- CuInSTe (space group R3m), (11-20) surface, 8.4 Å film: rSCAN (remark: doubtful: it includes the strain energy of another functional's geometry) E_surf 0.27 J m⁻²
- GaBAsSb (space group R3m, rhombohedral): DFT-LDA V/N 19.8 Å^3/atom
- MnV (space group Pm-3m, cubic): TPSS D(E) averaged from about 0.4 eV below to about 0.4 eV above EF 0.462 states/eV per atom
- MgZnSiO4 (space group Imma, orthorhombic): MACE-MPA-0 (machine-learned potential) formation energy per atom -2.48 eV per atom
- PbSnSSe (space group R3m, rhombohedral), (11-20) slab, d_slab = 6.3 Å: HSEsol IP 4.50 eV
- Sn2AsPCl2 (space group Pm, monoclinic): MACE-MPA-0+D3(BJ) (machine-learned potential) arithmetic mean of the Voigt and Reuss shear moduli 13.43 GPa, modulus of elasticity (Hill average) 34.41 GPa, ν (Hill average) 0.281
- Pt2Al3 (space group P-3m1, trigonal), (10-10) slab, d_slab = 7.3 Å: GGA-PBE E_surf 1.81 J m⁻²
- Mo2SSeTe2 (space group P3m1, trigonal), S_{Se}^× (site 1 of 2), 36-site supercell: rev-vdW-DF2 mean outward relaxation of the nearest neighbours around the defect -0.041 Å, largest atomic shift in the host crystal 0.041 Å
- BiSbSeTe2, sheet: PBE0@PBE conduction band minimum below the vacuum level 3.95 eV
- MgAg (space group R-3m, rhombohedral), (10-10) slab, d_slab = 4.3 Å: DFT-LDA average nearest-neighbor distance ⟨dNN⟩ 2.741 Å, film thickness (nucleus to nucleus) 3.080 Å, smallest interatomic separation 2.733 Å
- hexagonal Laves phase CaMg2, Mg_{Ca}^×, 36-site supercell: WC D(E) averaged from about 0.4 eV below to about 0.4 eV above EF 0.642 states/eV per atom
- SnSi4C5 (space group P3m1, trigonal), V_{C}^× (site 4 of 5), 30-site supercell: BLYP (remark: doubtful) M_tot per cell 0.401 Bohr magnetons, maximum local spin moment 0.037 Bohr magnetons
- pyrite-type SiP2 (space group Pa-3, cubic), V_{P}^×, supercell of 24 atoms, under phosphorus-rich conditions: r2SCAN meta-GGA (remark: doubtful: it includes the strain energy of another functional's geometry) formation enthalpy 2.03 eV
- CuPt-ordered Ga2PAs (space group R3m, rhombohedral), (11-20) slab, d_slab = 7.8 Å: WC IP 5.17 eV
- ZrPtSi (space group F-43m, cubic): GGA-PBE calculated minimum direct energy gap 1.875 eV
- MgSiO3 (space group C2/m, monoclinic), (100) slab, d_slab = 5.2 Å: GGA-PBEsol calculated minimum direct energy gap 2.969 eV; vs experimental value: bulk MgSiO3 (enstatite, Pbca): band gap 8.8 eV (300 K, normal-incidence specular reflectance)
- Ga2AlP2As (space group P3m1, trigonal), (11-20) slab, d_slab = 5.9 Å: GGA-PBEsol average nearest-neighbor distance ⟨dNN⟩ 2.357 Å, film thickness (nucleus to nucleus) 4.532 Å, smallest interatomic separation 2.318 Å
- CaF2-type CoSi2, Ni_{Co}, 1/8 substitution: PET-OMat-S (machine-learned potential) substitutional energy -0.02 eV
- Si2CO2 (space group I-4m2, tetragonal), ultrathin sheet, 2-layer-thick film: MACE-MPA-0+D3(BJ) (machine-learned potential) cleavage energy Ecl 0.37 J m⁻²
- monoclinic CrCl3, ultrathin sheet, 2-layer-thick film: rev-vdW-DF2 conduction band minimum below the vacuum level 5.05 eV
- Pt3Te4S2 (space group R3): PET-OMat-S (machine-learned potential) elastic stiffness c44 19.97 GPa, maximum phonon frequency at Γ (simulation cell) 246.0 cm⁻¹, ν (Hill average) 0.254, longitudinal wave speed cL in a polycrystal 2.915 km s⁻¹, polycrystalline shear wave velocity 1.673 km s⁻¹, Debye temperature from elastic constants 192.0 K
- W2Mo2TeSe7, ultrathin sheet: PET-OMat-S (machine-learned potential) enthalpy of mixing from the two-dimensional end members WMoTe4 and WMoSe4 of the same structure type -6.245 meV per atom
- In5PAs4 (space group I-4), (100) surface, 14.3 Å film: GGA-PBEsol conduction band minimum below the vacuum level 3.74 eV
- β-ZrNCl, ultrathin sheet, 2-layer-thick film: HSE06 hybrid DFT calculated minimum direct energy gap 3.214 eV; vs experimental value: bulk ZrNCl (R-3m): smallest direct gap 3.4 eV (at an unstated temperature, by optical absorption)
- BaTeS2 (space group P-421m, tetragonal), (100) slab, d_slab = 10.8 Å: GGA-PBE (remark: doubtful: it includes the strain energy of another functional's geometry) E_surf 0.33 J m⁻²
- Si8CGe7 (space group Amm2, orthorhombic): MACE-MPA-0 (machine-learned potential) K0 71 GPa
- hexagonal GeO2, (0001) slab, d_slab = 9.5 Å: r2SCAN meta-GGA conduction band minimum below the vacuum level 4.42 eV
- CoFe (space group Imma), (001) surface, 15.9 Å film: GGA-PBEsol D(E) averaged from about 0.2 eV below to about 0.2 eV above EF 0.777 states/eV per atom, spin polarization P close to the Fermi level -55.14 %, maximum local spin moment 2.816 Bohr magnetons
- Cd4S3O (space group P-43m, cubic): PBE+D3(BJ) hole effective mass mh* harmonically averaged over directions 0.221 m₀, arithmetic mean of the Voigt and Reuss shear moduli 11.85 GPa, modulus of elasticity (Hill average) 33.56 GPa, maximum phonon frequency at Γ (simulation cell) 380.4 cm⁻¹, formation energy referenced to the F-43m phases of CdO and CdS 37.00 meV per atom, ν (Hill average) 0.416
- LaBiAl2O6 (space group I-42m), neutral Al vacancy, 40-atom cell, from the pure elements: MACE-MPA-0 (machine-learned potential) formation enthalpy 8.91 eV
- SnO2 (space group P3121), (10-10) surface, 10.6 Å film: GGA-PBE IP 7.62 eV; vs experimental value: SnO2 (P42/mnm): ionisation energy 7.9 eV (valence band maximum relative to vacuum)
- BiVP2Br2 (space group Pm, monoclinic), v_{P}^× (next to 2 V), 24-site supercell: PBE+D3(BJ) D(E) averaged from about 0.4 eV below to about 0.4 eV above EF 0.471 states/eV per atom, spin polarization P close to the Fermi level 59.09 %, M_tot per cell 3.044 Bohr magnetons, maximum local spin moment 0.808 Bohr magnetons